trigonal ScInYN<sub>3</sub> in P-3m1, (0001) in-plane biaxial strain of +1.5%, no out-of-plane cell relaxation / GGA-PBE / mean distance to the nearest neighbour: 2.370 Å / shortest distance from In to its first shell of neighbours: 2.387 Å / longest distance from In to its first shell of neighbours: 2.388 Å
orthorhombic ordered Hf<sub>0.75</sub>Ti<sub>0.25</sub>N in Pmm2, under uniaxial strain of -0.75% in the [001] direction / r²SCAN (remark: doubtful) / density of states within about 0.2 eV of the Fermi level: 0.280 states/eV per atom
hexagonal ordered InSe<sub>0.5</sub>S<sub>0.5</sub> in P-6m2, biaxially strained by +1% in the (0001) plane / PBE+D3(BJ) / calculated smallest direct gap: 0.352 eV
orthorhombic Ho<sub>2</sub>GdNi<sub>2</sub>Ga<sub>9</sub> in Immm / PBE+U / lattice constant a: 4.167 Å / lattice constant b: 9.844 Å / lattice constant c: 12.14 Å
monoclinic ordered Cd<sub>0.75</sub>Zn<sub>0.25</sub>S in Cm / revPBE+D3(BJ) (remark: doubtful: it includes the strain energy of another functional's geometry) / formation energy: -0.7 eV per atom
orthorhombic Ru<sub>3</sub>IrO<sub>8</sub> in Cmmm, biaxially strained by +1% in the (010) plane / r²SCAN / strain normal to the (010) plane: -0.488 %
Sb2Al3P4As in R3m / GGA-PBEsol / density of states within about 0.2 eV of the Fermi level: 0.255 states/eV per atom
SrZrO3 in Imma, on the lattice of SrRuO3 / HSE / calculated band gap: 5.5 eV
half-Heusler MgCuBi / GGA-PBEsol / volume: 21 Å³ per atom
monoclinic ordered ZrSnS<sub>0.5</sub>Se<sub>3.5</sub> in Cm, biaxially strained by -3% in the (100) plane / PBE+D3(BJ) / volume: 24 Å³ per atom
trigonal SrMn<sub>2</sub>As<sub>2</sub> in P-3m1 / GGA-PBE / calculated band gap: 0.0 eV
orthorhombic Ag<sub>2</sub>Cu<sub>3</sub>NiSn<sub>2</sub> in Amm2, (001) in-plane biaxial strain of +2%, no out-of-plane cell relaxation / GGA-PBEsol / density of states within about 0.2 eV of the Fermi level: 0.416 states/eV per atom / mean in-plane stress, positive in tension: 4.902 GPa
tetragonal Rb<sub>2</sub>Sn<sub>2</sub>O<sub>5</sub> in P4/mmm, [100] axis strained by +2.4%, remaining dimensions unchanged / GGA-PBEsol / energy relative to the unstrained cell: 4.220 meV/atom / uniaxial stress, positive in tension: 3.435 GPa
orthorhombic ordered Ge<sub>0.5</sub>Si<sub>0.5</sub>O<sub>2</sub> in Cmmm, biaxially strained by +2.4% in the (001) plane / GGA-PBEsol / longest distance from Si to its first shell of neighbours: 1.856 Å / strain normal to the (001) plane: -1.258 %
SnO2 in P42/nmc / GGA-PBE / mean electron effective mass: 0.14 electron masses [expt.: SnO2 (P42/mnm): electron mass = 0.3 m_e (density-of-states)]
α-silicon nitride, at a pressure of 6 GPa / GGA-PBE / change in volume: -2.575 %
NbMo3Se8 in Pmm2, -3% uniaxial strain along [001] / GFN1-xTB (tight binding) (remark: doubtful: it relaxed to a cell whose proportions differ from the given one's by over 8%) / density of states within about 0.4 eV of the Fermi level: 0.323 states/eV per atom / energy relative to the unstrained cell: 6.837 meV/atom / uniaxial stress, positive in tension: -3.873 GPa
stannite Cu2CdSnSe4 in I-42m, +1% uniaxial strain along [110] / GGA-PBEsol / energy relative to the unstrained cell: 0.424 meV/atom / uniaxial stress, positive in tension: 0.623 GPa
delafossite AgInO2 in R-3m / GGA-PBE / lowest optical phonon at the zone centre (negative if imaginary): 80.96 cm⁻¹
InGaBSb3 in Cm, +2% uniaxial strain along [010] / PBE+D3(BJ) / calculated band gap: 0.0 eV
orthorhombic ordered Ga<sub>0.5</sub>Al<sub>0.5</sub>As<sub>0.5</sub>P<sub>0.5</sub> in Pmm2, at a pressure of 4.5 GPa / GFN1-xTB (tight binding) / volume: 21 Å³ per atom
tetragonal SnTiSe<sub>4</sub> in I-4 / GLLB-SC / mean electron effective mass: 0.60 electron masses
monoclinic Cs<sub>2</sub>LiGaH<sub>4</sub>F<sub>2</sub> in C2/m, under uniaxial strain of +2% in the [001] direction / PBE+D4 / calculated band gap: 2.5 eV
germanium-III / GFN1-xTB (tight binding) / calculated smallest direct gap: 0.700 eV
copper cobaltite spinel / GGA-PBE / density: 6.080 g/cm³ / mean distance to the nearest neighbour: 1.925 Å / lattice constant a: 8.124 Å / mean distance from the Co site to its 6 nearest neighbours: 1.917 Å [expt.: a = 8.04 Å (spinel)]
rhombohedral InGaO<sub>3</sub> in R3c, [11-20] axis strained by +1.6%, remaining dimensions unchanged / SevenNet-l3i5 (machine-learned potential) / lowest optical phonon at the zone centre (negative if imaginary): 125.0 cm⁻¹
orthorhombic ordered Mo<sub>0.5</sub>W<sub>0.5</sub> in Cmmm, at the lattice parameters of TiW / GGA-PBE / density of states within about 0.2 eV of the Fermi level: 0.539 states/eV per atom / mean Fermi velocity: 7.400 10⁵ m/s
body-centered cubic tantalum / MS2 / density of states within about 0.2 eV of the Fermi level: 1.293 states/eV per atom / mean Fermi velocity: 6.172 10⁵ m/s
trigonal Pb<sub>3</sub>S<sub>2</sub>Se in P31m / DFT-LDA / calculated smallest direct gap: 0.991 eV
MgCd2HgS4 in Amm2 / GGA-PBE / hole mass (harmonic mean over directions): 0.295 m_e / shear modulus (Hill average): 17.30 GPa / Young's modulus (Hill average): 46.83 GPa
tetragonal Pb<sub>2</sub>TiTaO<sub>6</sub> in P4/mmm, under uniaxial strain of -1% in the [100] direction / TPSS / density of states within about 0.2 eV of the Fermi level: 0.286 states/eV per atom / spin polarisation near the Fermi level: 24.70 %
rutile germanium dioxide / GGA-PBEsol (remark: without LO-TO splitting) / highest zone-center phonon frequency: 818 cm⁻¹ [expt.: highest zone-centre phonon = 873 cm⁻¹ (rutile-type, 300 K, micro-Raman spectroscopy)]